DFT results

rVV10 gives MnS₂ in R-3m a cell parameter a of 3.358 angstrom, a length of lattice vector c of 18.25 angstrom, a density of 3.327 g/cm^3, an average nearest-neighbor distance ⟨dNN⟩ of 2.353 angstrom and an average interlayer distance d of 6.085 angstrom. When MnS2 (hauerite, Pa-3) is measured, the density is 3.46 g/cm³ (from specific gravity).

DFT (r2SCAN) predicts that IrPt₈ in I4/mmm has a ΔEf of 0.04 eV atom⁻¹.

hybrid DFT (HSE06) predicts that a (10-11) film of Mg8Ag6Sn (about 13 Å thick (on the ordered crystal's own axes)) has a calculated Eg of 0.00 eV.

hybrid DFT (HSE06) gives MgS₄Zn₃ in P3m1 a calculated widest DOS gap near the Fermi level EF of 3.471 eV and a calculated gap between the highest occupied and lowest unoccupied levels of 3.471 eV. Experiment gives Zn0.75Mg0.25S (alloy, P63mc) a band gap of 3.95 eV (film, 300 K, optical transmission).

hybrid DFT (HSE06) gives BiGeLa₄Te₂ in P2/m a DOS within ~0.4 eV of EF of 0.279 states/eV per atom.

hybrid DFT (HSE06) gives a substitutional Mn impurity at the Fe site in B₂BaFe₂O₇ in R32 (substitution level 1/6) (remark: not the ground state) a calculated widest DOS gap near the Fermi level EF of 3.520 eV, a calculated gap between the highest occupied and lowest unoccupied levels of 3.520 eV, a net spin magnetization integrated over the cell of 29 μ_B and a max. atomic spin moment ms of 4.180 μ_B.

DFT (PBEsol) predicts that HfP₆Y₅ in C2/m has a lowest optical phonon frequency at Γ (imaginary shown as negative) of 107.5 cm⁻¹.

DFT (r2SCAN) predicts that Al₉Ru₂Y₃ in Immm has a DOS within ~0.4 eV of EF of 0.380 states/eV per atom.

hybrid DFT (HSE06) gives LiS in Fmmm a me* of 0.54 m₀.

DFT (r2SCAN) gives a neutral In-on-Y antisite in Y3In3ZrTe8 in R-3m (30-atom cell) an average displacement of first-nearest-neighbor atoms away from the defect site of -0.012 angstrom and a greatest distance moved by any host atom of 0.096 angstrom.

DFT (PBEsol) predicts that FrRb₂TaTe₄ in I-42m (remark: without LO-TO splitting) has an ω_max(Γ) of 210 cm⁻¹.

hybrid DFT (HSE06) predicts that a substitutional Ba impurity at the Ca site in Ca₂O₄Sn in Pbam (substitution level 1/8) (remark: doubtful: it includes the strain energy of another functional's geometry) has an energy of substitution of 1.60 eV.

BEEF-vdW predicts that CuNbRu₂ in P4/mmm has a DOS within ~0.4 eV of EF of 0.949 states/eV per atom.

r2SCAN+D3(BJ)-ATM gives a (010)-oriented surface of AlAs₂Ga₅P₄ in Cm (5.8 Å thick) a conduction band minimum below the vacuum level of 4.96 eV.

BEEF-vdW gives Mg2NiS4 in Cmmm a ΔEf of -0.91 eV atom⁻¹.

r2SCAN-L predicts that a substitutional Mo impurity at the Nb site in NbPd₂Pt₅ in I4/mmm (substitution level 1/5) has an energy of substitution of 1.87 eV.

MACE-MPA-0 (machine-learned potential) predicts that the (11-20) surface of Nb4InC2Bi in P-6m2 (8.1 Å film) has a specific surface energy of 1.64 J/m2.

DFT (PBEsol) predicts that the (11-20) surface of RhPtCu2 in R3m (6.6 Å film) (remark: doubtful) has a DOS within ~0.2 eV of EF of 1.292 states/eV per atom.

DFT (LDA) predicts that S substituting for As (site 3 of 6) in In2GaAs3 in Pm (1 in 12) (remark: doubtful: it includes the strain energy of another functional's geometry) has an energy of substitution of -0.31 eV.

HISS predicts that Pt5Ag3 in Amm2 has a calculated Eg of 0.00 eV.

r2SCAN+D3(BJ) gives a neutral Hf interstitial in HfTiBr6 in P-31m (24-atom cell) a max. atomic spin moment ms of 1.283 μ_B.

DFT (LDA) gives AgAuIn₂Ni₆ in Cm a calculated Eg of 0.00 eV.

GW (G0W0@r2SCAN) gives a substitutional Se impurity at the S site (6-fold site) in BaMg₂S₃ in Immm (substitution level 1/27) a calculated widest DOS gap near the Fermi level EF of 3.406 eV and a calculated gap between the highest occupied and lowest unoccupied levels of 3.406 eV.

DFT (r2SCAN) gives a (001)-oriented surface of O₂Sn in Pnma (11.3 Å thick) an ionization potential (IP) of 8.47 eV. As measured, O2Sn (P42/mnm) has an ionisation energy of 7.9 eV (valence band maximum relative to vacuum).

GAM predicts that a sheet of Ge3S2I2 in C2/m (1 layer) has a me* of 0.20 m₀.

r2SCAN+rVV10 gives a (110)-oriented surface of CoY₂Zn in Fm-3m (9.6 Å thick) a work function of 3.36 eV.

DFT (r2SCAN) gives the (111) surface of Pd in Fm-3m (4.5 Å film) a DOS within ~0.2 eV of EF of 2.250 states/eV per atom.

DFT (r2SCAN) predicts that a substitutional Pb impurity at the Ge site in Al₄GePt₃Sr₂ in P-4m2 (substitution level 1/4) has a cell parameter a of 4.397 angstrom, a length of lattice vector c of 10.48 angstrom, an average distance from the dopant site to its 4 nearest neighbors of 2.748 angstrom and a ΔV/V (per-atom volumes) of 1.405 %.

DFT (r2SCAN) gives the (11-20) surface of MgHg3SeTe3 in R3m (9.1 Å film) an ionization potential (IP) of 5.44 eV.

vdW-DF3-opt2 gives a (010)-oriented surface of BRu in Immm (4.9 Å thick) (remark: doubtful: it includes the strain energy of another functional's geometry) a specific surface energy of 3.40 J/m2.

DFT (PBEsol) predicts that Mn₈N in Fm-3m (remark: doubtful) has a bulk modulus B0 of 234 GPa.

v2-sregTM predicts that the (001) surface of Ti2Mo6Al in C2/m (9.6 Å film) has a calculated Eg of 0.00 eV.